DFT results

PET-OMAD-S (machine-learned potential) gives rock-salt HfC (pressurized to 12 GPa) a bulk modulus K of 276 GPa. Experiment gives HfC (Fm-3m) at ambient pressure a bulk modulus of 241 GPa (298 K).

SevenNet-0 (machine-learned potential) gives rhombohedral Mg$_2$Ni$_3$B in #166 a bulk modulus K of 144 GPa.

GGA-PBEsol predicts that trigonal TaMoN in #156 has a bulk modulus K of 283 GPa.

PET-OMAD-S (machine-learned potential) gives GaAlP2 in P-4m2 a bulk modulus K of 80 GPa.

PET-OMAD-S (machine-learned potential) gives L12 HfAl$_3$ a bulk modulus K of 106 GPa.

r²SCAN predicts that trigonal TaVN in #156 has a bulk modulus K of 267 GPa.

r²SCAN predicts that V in Im-3m has a bulk modulus K of 194 GPa. In the lab, V (Im-3m) shows a bulk modulus of 162 GPa.

PET-OMat-S (machine-learned potential) gives tetragonal NbMo$_3$ in #123 a bulk modulus K of 231 GPa.

PET-OMAD-S (machine-learned potential) predicts that trigonal MgCd$_2$Te$_3$ in #156 has a bulk modulus K of 38 GPa.

GGA-PBEsol predicts that wurtzite ZnO in #186 ((0001) in-plane biaxial strain of +1%) has a bulk modulus K of 141 GPa. Experiment gives ZnO (wurtzite, P63mc) a bulk modulus of 142.6 GPa (x-ray diffraction under pressure).

GGA-PBEsol predicts that α-Sn in #227 has a bulk modulus K of 42 GPa. In the lab, it shows a bulk modulus of 42.6 GPa (α (diamond cubic)).

PET-OMAD-S (machine-learned potential) gives tetragonal In$_2$GaP$_2$As in #119 a bulk modulus K of 65 GPa.

GGA-PBEsol gives rock-salt KCl in #225 a bulk modulus K of 19 GPa. Experimentally, it has a bulk modulus of 19.7 GPa (4.2 K).

GGA-PBEsol predicts that hexagonal ScLiGe in #186 has a bulk modulus K of 73 GPa.

GGA-PBEsol predicts that hexagonal AgCl in #186 has a bulk modulus K of 39 GPa. In the lab, AgCl (Fm-3m) shows a bulk modulus of 44 GPa.

PET-OMAD-S (machine-learned potential) predicts that trigonal BeZn$_2$S$_3$ in #156 has a bulk modulus K of 81 GPa.

PET-OMAD-S (machine-learned potential) predicts that rock-salt YBi has a bulk modulus K of 58 GPa.

EAM (force field) gives cubic TiMo in #221 a bulk modulus K of 178 GPa.

GGA-PBEsol predicts that cubic LaBi$_3$ in #221 has a bulk modulus K of 59 GPa.

GGA-PBEsol gives tetragonal rutile SnO$_2$ ((001) in-plane biaxial strain of -2%) a bulk modulus K of 218 GPa. As measured, unstrained SnO2 (P42/mnm) has a bulk modulus of 212.3 GPa (adiabatic).

PET-OMAD-S (machine-learned potential) predicts that LiAg in R-3m has a bulk modulus K of 48 GPa.

GGA-PBEsol gives InGa2N3 in P3m1 a bulk modulus K of 163 GPa.

PET-OMat-S (machine-learned potential) gives trigonal CdBi$_2$O$_6$ in #162 a bulk modulus K of 89 GPa.

GGA-PBEsol predicts that AlBPSb in P3m1 has a bulk modulus K of 91 GPa.

GGA-PBEsol predicts that cubic CdF$_2$ (pressurized to 10 GPa) has a bulk modulus K of 157 GPa. In experiments on CdF2 (fluorite, Fm-3m) at ambient pressure, the bulk modulus is 105.4 GPa (295 K, adiabatic, ultrasonic pulse).

GGA-PBEsol gives wurtzite InN in #186 (pressurized to 10 GPa) a bulk modulus K of 180 GPa. In the lab, InN (P63mc) at ambient pressure shows a bulk modulus of 125.5 GPa (powder, x-ray diffraction in a diamond-anvil cell).

GGA-PBEsol gives NiAs-type TiS a bulk modulus K of 154 GPa.

GGA-PBE predicts that cubic CsK$_3$Cl$_4$ in #221 has a bulk modulus K of 15 GPa.

GGA-PBEsol gives antifluorite Na$_2$Se a bulk modulus K of 26 GPa.

GGA-PBEsol predicts that tetragonal Al$_2$Ir in #123 has a bulk modulus K of 155 GPa.

Stillinger-Weber (force field) predicts that tetragonal Cd$_2$HgSeTe$_2$ in #119 has a bulk modulus K of 46 GPa.

PET-OMAD-S (machine-learned potential) predicts that tetragonal ZrVN in #129 has a bulk modulus K of 208 GPa.